Computed values

When phenacite-type germanium nitride ((0001) in-plane biaxial strain of +3%) is calculated with DFT (PBE), the volume per atom is 13.4 Å3/atom. When cubic NiIr (Pm$\bar{3}$m) (under 1.5 GPa pressure) is calculated with MACE-MPA-0 (machine-learned potential), the volume per atom is 12.8 Å3/atom. When monoclinic In$_3$AlAs$_4$ (Pm) is calculated with DFT (PBE), the volume per atom is 28.0 Å3/atom. When O3-sodium cobalt oxide is calculated with MACE-MPA-0 (machine-learned potential), the volume per atom is 10.0 Å3/atom. We ran SevenNet-0 (machine-learned potential) on tetragonal CaCdHg$_6$S$_8$ (P$\bar{4}$2m) and found that its volume per atom is 27.6 Å3/atom. We ran DFT (PBEsol) on ErNi2Si2 (I4/mmm) (+3% biaxial strain in the (100) plane) and found that its volume per atom is 14.9 Å3/atom. Experiment gives unstrained ErNi2Si2 (I4/mmm) a volume of 14.84 Å³/atom (295 K, diffraction). We ran DFT-LDA on rhombohedral LaAgO$_2$ (R$\bar{3}$m) and found that its volume per atom is 18.7 Å3/atom. We ran DFT (PBE) on Li2TiMoO6 (R3) (+1.5% biaxial strain in the (11-20) plane) and found that its volume per atom is 10.6 Å3/atom. When trigonal PtSTe (P3m1) is calculated with rev-vdW-DF2, the volume per atom is 22.4 Å3/atom. We ran MACE-MPA-0 (machine-learned potential) on Si2GeO6 (C2) (-0.8% biaxial strain in the (010) plane) and found that its volume per atom is 13.4 Å3/atom. When rhombohedral Ti$_3$MoCo$_8$ (R3m) is calculated with PET-OMat-S (machine-learned potential), the volume per atom is 12.1 Å3/atom. We ran MACE-MPA-0 (machine-learned potential) on rhombohedral In$_3$AlO$_6$ (R3) and found that its volume per atom is 11.9 Å3/atom. When trigonal LiBaGaF$_6$ (P312) is calculated with DFT (PBE), the volume per atom is 15.3 Å3/atom. When hexagonal MnP$_2$O$_7$ (P6$_3$/m) (magnetic ordering: ferromagnetic) is calculated with DFT (PBEsol), the volume per atom is 12.3 Å3/atom. When trigonal Ag$_2$PbAsI (P3m1) is calculated with rev-vdW-DF2, the volume per atom is 27.7 Å3/atom. We ran DFT (PBEsol) on tetragonal Mn$_3$PtN (P$\bar{4}$m2) ((001) in-plane biaxial strain of -1.2%) and found that its volume per atom is 11.1 Å3/atom. Experiment gives unstrained Mn3PtN (Pm-3m) a volume of 12.53 Å³/atom (diffraction). When cubic Mo$_6$PtAl (Pm$\bar{3}$) (uniaxial strain ε = +1.5% along [110]) is calculated with EAM (force field), the volume per atom is 16.3 Å3/atom. When Pb2TaSnO6 (P4/mmm) is calculated with DFT (PBE), the volume per atom is 14.5 Å3/atom. We ran PET-OMat-S+D3(BJ) (machine-learned potential) on Cu2CoSnS4 (Fmm2) (-1% biaxial strain in the (001) plane) and found that its volume per atom is 18.9 Å3/atom. In the lab, unstrained Cu2CoSnS4 (I-42m) shows a volume of 19.63 Å³/atom (diffraction). We ran PET-MAD-S 1.6 (machine-learned potential) on rock-salt lead selenide (Fm$\bar{3}$m) and found that its volume per atom is 29.6 Å3/atom. As measured, it has a volume of 28.67 Å³/atom (298 K, diffraction). We ran rev-vdW-DF2 on trigonal TiPtS$_2$Se$_2$ (P3m1) and found that its volume per atom is 20.2 Å3/atom. When tetragonal RbScCuN$_2$ (P$\bar{4}$m2) is calculated with DFT (PBE), the volume per atom is 19.2 Å3/atom. When rhombohedral iron(III) sulfide (R$\bar{3}$c) ((0001) in-plane biaxial strain of +1.6%) is calculated with DFT (PBE), the volume per atom is 14.0 Å3/atom. When rhombohedral Hf$_4$WC$_5$ (R$\bar{3}$m) ((0001) in-plane biaxial strain of -1%) is calculated with MACE-MPA-0 (machine-learned potential), the volume per atom is 11.9 Å3/atom.